First-principles data

AlPO$_4$ in I-4, No. 82, +2.4% axial strain in the [110] direction
functional: revPBE
effective mass of electrons: 0.58 m_0

Fe$_4$LuGe$_2$ in Pnnm, No. 58
functional: DFT (PBE)
lattice constant a: 6.587 angstrom
unit cell dimension b: 7.550 angstrom
unit-cell edge length c: 4.072 angstrom
experimental value: a = 7.105 Å (polycrystal, 1.5 K, neutron powder diffraction, on the paper's own axes)

Sn$_2$Cs$_2$Cl$_3$Br$_3$ in Cm, No. 8
functional: DFT (LDA)
average volume per atom: 34 Å3/atom

TiInF$_4$ in P-43m, No. 215
functional: LDA+U
maximum local spin moment: 0.761 μ_B

cubic AlLaO$_3$, uniaxial strain ∥ [111]: -4.5%, transverse dimensions constant
functional: hybrid DFT (HSE06)
calculated E$_g$^dir: 4.812 eV
experimental value: unstrained AlLaO3 (perovskite, R-3c): band gap 5.6 eV

PbGeCSe in R3m, No. 160, under 2 GPa pressure
functional: DFT (r2SCAN)
hole effective mass m$_h$* harmonically averaged over directions: 0.443 m_0

LiCl in P63/mmc
functional: DFT (r2SCAN)
enthalpy of formation: -2.0 eV per atom
experimental value: LiCl (cubic, Fm-3m): formation enthalpy -408.8 kJ/mol (298 K)

Al$_2$GaScSb$_4$ in Cm, No. 8
functional: DFT (PBE)
average volume per atom: 32 Å3/atom

Bi2Te2Se in R-3m, -1% biaxial strain in the (0001) plane
functional: PET-OMat-S+D3(BJ) (machine-learned potential)
average volume per atom: 31 Å3/atom

W$_3$NbCN$_3$ in Cm, No. 8
functional: DFT (PBEsol)
average volume per atom: 12 Å3/atom

TaSiC2 in P3m1, +1.5% biaxial strain in the (0001) plane
functional: DFT (PBE)
out-of-plane strain normal to (0001): -0.888 %

MnPt5Ni6 in P4/mmm
functional: PET-OMat-S (machine-learned potential)
bulk modulus K: 198 GPa